First-principles data

Calculations on the (11-20) surface of Ca2RhAl in R3m (6.3 Å film) with MVS (remark: doubtful) yield a density of states within about 0.2 eV of the Fermi level of 0.783 states/eV per atom.
Calculations on the (001) surface of YAu2 in I4/mmm (4.5 Å film) with HSEsol yield a density of states within about 0.2 eV of the Fermi level of 0.553 states/eV per atom.
With HSE, we obtain for the (100) surface of TlCuF3 in I4/mcm (11.9 Å film) (remark: doubtful: it includes the strain energy of another functional's geometry) a surface energy of 0.17 J/m2.
With LDA (VWN), we obtain for Y₄Sb₃Bi in Pm3̄m a calculated band gap of 0.00 eV.
With r²SCAN, we obtain for Ti incorporated on the vanadium sublattice in a sheet of CdV₂Br₆ (1/10 substitution) a calculated widest gap near the Fermi level of 1.160 eV and a calculated gap between filled and empty levels of 1.160 eV.
With N12, we obtain for a (101)-oriented film of ZnAg₄Ca₅ (film thickness ~7 Å, {510}-oriented with respect to the parent cubic axes, Li in place of the outermost Ag) (remark: doubtful: the run may have ended in a false, metastable or unconverged electronic or spin state) a work function of 2.70 eV.
Calculations on NiFe₂Mn in P6̄m2 with PET-OMat-S (machine-learned potential) yield a lowest optical phonon at the zone centre (negative if imaginary) of 122.4 cm⁻¹.
Calculations on Pd₃Co₄Fe₃ in P3m1 with r²SCAN (remark: doubtful: it includes the strain energy of another functional's geometry) yield a formation energy of 0.08 eV/atom.
With SG4, we obtain for Sr3PdAl3Ge2 in P-62m a density of states within about 0.4 eV of the Fermi level of 0.421 states/eV per atom.
With vdW-DF-C09, we obtain for C incorporated on the N sublattice (site 2 of 4) in In₂NP in P3m1 (1/12 substitution) (remark: doubtful) a net spin moment of the cell of 0.315 μB and a largest spin moment on one atom of 0.059 μB.
Calculations on a 2D form of NbSe₂IBr in P1̄ (layer number N = 1) with HSE06+D3(BJ) yield a calculated band gap of 1.99 eV.
With GGA-PBEsol, we obtain for neutral interstitial O in Ni₂PdCo in I4̄m2 (calculated in a cell of 32 atoms) a density of states within about 0.4 eV of the Fermi level of 1.265 states/eV per atom, a spin polarisation near the Fermi level of -63.00 % and a largest spin moment on one atom of 1.861 μB.
Calculations on the (100) surface of Zr2RuGe2 in P4/mbm (9.7 Å film) with HSE yield a work function of 4.00 eV.
Calculations on rutile MgF₂ in P4₂/mnm with PET-OMat-S+D3(BJ) (machine-learned potential) yield a volume of 11.1 Å³/atom. Experimentally, it has a volume of 10.88 Å³/atom (diffraction).
With r2SCAN+rVV10, we obtain for a neutral N vacancy (next to 1 Cr, 1 Ti and 4 Zr) in CrTi₂Zr₂N₅ in I4/mmm (pure-element reservoirs, 50-atom supercell) a formation energy of 3.31 eV.
Calculations on Ga₂Co in P2₁/m with HSE yield a density of states within about 0.4 eV of the Fermi level of 0.224 states/eV per atom.